Computed values

With PBEsol, we obtain for scheelite-type BaMoO4 (I4_1/a) (-0.75% isotropic strain within the (001) plane) (remark: without LO-TO splitting) a highest phonon wavenumber at q = 0 (without LO–TO splitting) of 895 1/cm. When unstrained BaMoO4 (I41/a) is measured, the highest zone-centre phonon is 892 cm⁻¹ (spontaneous Raman).
Calculations on Sr2SnS4 (P21/m) with HSE06 (remark: without LO-TO splitting) yield a highest phonon wavenumber at q = 0 (without LO–TO splitting) of 389 1/cm.
With optB88-vdW, we obtain for TaCo2Al (Fm-3m) (-2.25% isotropic strain within the (001) plane) (remark: without LO-TO splitting) a highest phonon wavenumber at q = 0 (without LO–TO splitting) of 322 1/cm.
With SOGGA, we obtain for GeSb3 (R-3m) (remark: doubtful: it relaxed to a cell whose proportions differ from the given one's by over 8%; without LO-TO splitting) a highest phonon wavenumber at q = 0 (without LO–TO splitting) of 131 1/cm.
With PBEsol, we obtain for Mo2Ag2Cu (I4mm) (+2.4% uniaxial strain along [001], other dimensions held) (remark: without LO-TO splitting) a highest phonon wavenumber at q = 0 (without LO–TO splitting) of 211 1/cm.
Calculations on Al5N2As3 (I-4m2) (fixed Ga5N2As3 cell) with PET-OMat-S (machine-learned potential) (remark: without LO-TO splitting) yield a highest phonon wavenumber at q = 0 (without LO–TO splitting) of 502 1/cm.
With PBEsol, we obtain for ordered Zr0.5Ti1.5Mo3Cr (R3m) (fixed Hf3ZrMo6Cr2 cell) (remark: without LO-TO splitting) a highest phonon wavenumber at q = 0 (without LO–TO splitting) of 333 1/cm.
Calculations on C2BrNO (P-1) (at a pressure of 4.5 GPa) with SevenNet-l3i5+D3(BJ) (machine-learned potential) (remark: without LO-TO splitting) yield a highest phonon wavenumber at q = 0 (without LO–TO splitting) of 2244 1/cm.
Calculations on Al2LaPtGa (I4mm) with PBEsol (remark: without LO-TO splitting) yield a highest phonon wavenumber at q = 0 (without LO–TO splitting) of 330 1/cm.
Calculations on V2Te (P4/nmm) with rVV10 (remark: without LO-TO splitting) yield a highest phonon wavenumber at q = 0 (without LO–TO splitting) of 298 1/cm.
Calculations on ordered Sn0.2Ge0.8 (Imma) with PBEsol (remark: without LO-TO splitting) yield a highest phonon wavenumber at q = 0 (without LO–TO splitting) of 266 1/cm.
With r²SCAN+D3(BJ), we obtain for ZrTe2 (R-3m) (uniaxially strained by +1.2% along [11-20]) (remark: without LO-TO splitting) a highest phonon wavenumber at q = 0 (without LO–TO splitting) of 213 1/cm.
With HSE06, we obtain for K2HgF5 (P4/mmm) (remark: without LO-TO splitting) a highest phonon wavenumber at q = 0 (without LO–TO splitting) of 460 1/cm.
With r²SCAN, we obtain for In3PTe2 (I4/mmm) (remark: doubtful: it relaxed to a cell whose proportions differ from the given one's by over 8%; without LO-TO splitting) a highest phonon wavenumber at q = 0 (without LO–TO splitting) of 294 1/cm.
Calculations on ordered In0.25Al0.75Sb0.5P0.5 (P3m1) (ε = +1.5% along [1-100], all other strain components zero) with HSE06 (remark: without LO-TO splitting) yield a highest phonon wavenumber at q = 0 (without LO–TO splitting) of 436 1/cm.
Calculations on Ni2AuCu3 (P4/mmm) with r²SCAN (remark: without LO-TO splitting) yield a highest phonon wavenumber at q = 0 (without LO–TO splitting) of 261 1/cm.